Formula; Symmetry; Case; Theory; Remark; Result; observed
tetragonal H4Li2Pt; I4/mmm, #139; -; MACE-MPA-0+D3(BJ) (machine-learned potential); -; "shear modulus (VRH average) 16.43 GPa; Hill-averaged Young's modulus 43.12 GPa; C11 99.05 GPa; C12 -1.66 GPa; C13 16.55 GPa; C33 82.78 GPa"; -
trigonal CGeSn2; P3m1, #156; -; PET-MAD-S 1.6 (machine-learned potential); -; "shear modulus (VRH average) 38.80 GPa; Hill-averaged Young's modulus 98.63 GPa; C11 117.8 GPa; C12 39.96 GPa; C13 43.40 GPa; C33 165.3 GPa"; -
tetragonal Ge2PbSi; P-4m2, #115; -; PET-OMAD-S (machine-learned potential); -; "shear modulus (VRH average) 24.46 GPa; Hill-averaged Young's modulus 63.83 GPa; C11 90.35 GPa; C12 35.85 GPa; C13 39.70 GPa; C33 79.63 GPa"; -
rhombohedral Cd2SeTe; R3m, #160; -; DFT-LDA; -; "shear modulus (VRH average) 14.42 GPa; Hill-averaged Young's modulus 39.66 GPa; C11 76.53 GPa; C12 42.33 GPa; C13 39.10 GPa"; -
rhombohedral ScAlO3 (scandium aluminate); R-3, #148; -; SevenNet-0 (machine-learned potential); -; "shear modulus (VRH average) 92.24 GPa; Hill-averaged Young's modulus 238.7 GPa; C11 329.9 GPa; C12 148.7 GPa; C13 117.4 GPa; C33 315.8 GPa"; ScAlO3 (perovskite, Pnma): shear modulus = 140 GPa (isotropic aggregate)
trigonal GeO6Zr2; P-3m1, #164; -; SevenNet-0 (machine-learned potential); -; "shear modulus (VRH average) 77.41 GPa; Hill-averaged Young's modulus 206.0 GPa; C11 300.5 GPa; C12 145.8 GPa; C13 163.3 GPa; C33 280.1 GPa"; -
NaLaPb2O6; P4/mmm; -; MACE-MPA-0 (machine-learned potential); -; "shear modulus (VRH average) 49.93 GPa; Hill-averaged Young's modulus 131.5 GPa; C11 218.0 GPa; C12 61.28 GPa; C13 75.60 GPa; C33 218.2 GPa"; -
hexagonal B2NP; P-6m2, #187; -; DFT-LDA; doubtful; "shear modulus (VRH average) 50.18 GPa; Hill-averaged Young's modulus 128.0 GPa; C11 480.4 GPa; C12 222.9 GPa; C13 1.23 GPa; C33 32.18 GPa"; -
trigonal HgSeTeZn; P3m1, #156; -; PET-OMat-S (machine-learned potential); -; "shear modulus (VRH average) 15.65 GPa; Hill-averaged Young's modulus 41.62 GPa; C11 59.47 GPa; C12 31.95 GPa; C13 26.51 GPa; C33 78.79 GPa"; -
monoclinic CO6Sn2; C2, #5; -; DFT-LDA; -; "shear modulus (VRH average) 18.74 GPa; Hill-averaged Young's modulus 50.31 GPa; Poisson's ratio νH in the Hill approximation 0.342; speed of sound (longitudinal, polycrystalline) 3.798 km/s; transverse elastic wave velocity in the polycrystal 1.860 km/s"; -
trigonal Te; P3221; -; PBE+D3; -; "shear modulus (VRH average) 20.73 GPa; Hill-averaged Young's modulus 50.82 GPa; energy difference ΔE with respect to the P3121 phase 0.00 meV/atom; Poisson's ratio νH in the Hill approximation 0.226"; shear modulus = 16 GPa (trigonal), Young's modulus = 41 GPa, Poisson's ratio = 0.33 (hexagonal)
tetragonal Au2Cu2InSb; I4mm, #107; -; MACE-MPA-0 (machine-learned potential); -; "shear modulus (VRH average) 19.86 GPa; Hill-averaged Young's modulus 55.11 GPa; C11 102.3 GPa; C12 60.09 GPa; C13 73.52 GPa; C33 123.4 GPa"; -
monoclinic F6K2MgMn; C2/m, #12; -; PET-OMat-S+D3(BJ) (machine-learned potential); -; "shear modulus (VRH average) 27.47 GPa; Hill-averaged Young's modulus 70.85 GPa; Poisson's ratio νH in the Hill approximation 0.289; speed of sound (longitudinal, polycrystalline) 5.380 km/s; transverse elastic wave velocity in the polycrystal 2.928 km/s; θD from the mean sound velocity 402.8 K"; -
hexagonal GaN (gallium nitride); P6_3/mmc, #194; at 10 GPa; DFT (PBEsol); -; "shear modulus (VRH average) 99.40 GPa; Hill-averaged Young's modulus 259.4 GPa; C11 420.4 GPa; C12 238.2 GPa; C13 144.3 GPa"; GaN (P63mc) at ambient pressure: shear modulus = 123 GPa (isotropic average of measured elastic constants), Young's modulus = 295 GPa (nanoindentation)
Sc3InN4; P4/mmm; -; PET-OMat-S (machine-learned potential); -; "shear modulus (VRH average) 125.0 GPa; Hill-averaged Young's modulus 305.3 GPa; C11 378.3 GPa; C12 68.49 GPa; C13 112.5 GPa; C33 302.6 GPa"; -
orthorhombic In2SSe; Pmn2_1, #31; -; PET-MAD-S 1.6 (machine-learned potential); doubtful: it relaxed to a cell whose proportions differ from the given one's by over 8%; "shear modulus (VRH average) 19.38 GPa; Hill-averaged Young's modulus 47.61 GPa; Poisson's ratio νH in the Hill approximation 0.229; speed of sound (longitudinal, polycrystalline) 3.192 km/s; transverse elastic wave velocity in the polycrystal 1.893 km/s; θD from the mean sound velocity 210.3 K"; -